Computed values

| crystal | symmetry | case | method | remark | result | lab value |
|---|---|---|---|---|---|---|
| C (carbon) | Fd-3m | (110) slab, 18.9 Å film, hydrogen-capped | vdW-DF2 | - | ionization potential (IP) 3.6 eV | - |
| zinc-blende cadmium selenide | - | - | Stillinger-Weber (force field) | - | average volume per atom 28 Å3/atom | CdSe (P63mc): volume 28.05 Å³/atom (diffraction) |
| BaGa$_{2}$As$_{2}$ | P2$_{1}$/c | (010) slab, 19.7 Å film | HSE06@PBE | - | ionization potential (IP) 3.8 eV | - |
| LiBiO$_{3}$ (lithium bismuthate) | R-3c | - | AM05 | - | average volume per atom 12 Å3/atom | - |
| β-cesium chloride | - | (001) slab, 14.2 Å film | PW91 | doubtful: it includes the strain energy of another functional's geometry | surface energy γ 0.1 J/m^2 | - |
| ZrGeO4 | Cmmm | - | r2SCAN | - | bulk modulus B 230 GPa | ZrGeO4 (I41/a): bulk modulus 238 GPa (high-pressure angle-dispersive powder X-ray diffraction) |
| Sc$_{2}$AlN$_{3}$ | P-3m1 | (10-10) slab, 10.8 Å film | LDA | - | EA 3.2 eV | - |
| AsPI6 | R3 | - | LDA (VWN) | doubtful: it includes the strain energy of another functional's geometry | mixing energy relative to PI$_{3}$ and AsI$_{3}$ in the R-3 structure -3.699 meV atom⁻¹ | - |
| ordered Ga$_{0.5}$Al$_{0.5}$As | Cm | (010) slab, 4.0 Å film | LDA | doubtful: it includes the strain energy of another functional's geometry | surface energy γ 0.7 J/m^2 | - |
| Pt$_{3}$Al$_{4}$ | C2/m | - | LDA | - | density of states within about 0.4 eV of the Fermi energy 0.364 states/eV per atom | - |
| TiMoN$_{2}$ | P3m1 | - | WC | doubtful: the average over energy may be far from the value at the Fermi level itself, and can even change the other way | density of states within about 0.4 eV of the Fermi energy 0.495 states/eV per atom | - |
| CsPbI$_{3}$ (caesium lead iodide) | I4/mcm | - | PBE | - | a-axis length 8.840 angstrom; c-axis length 12.96 angstrom | - |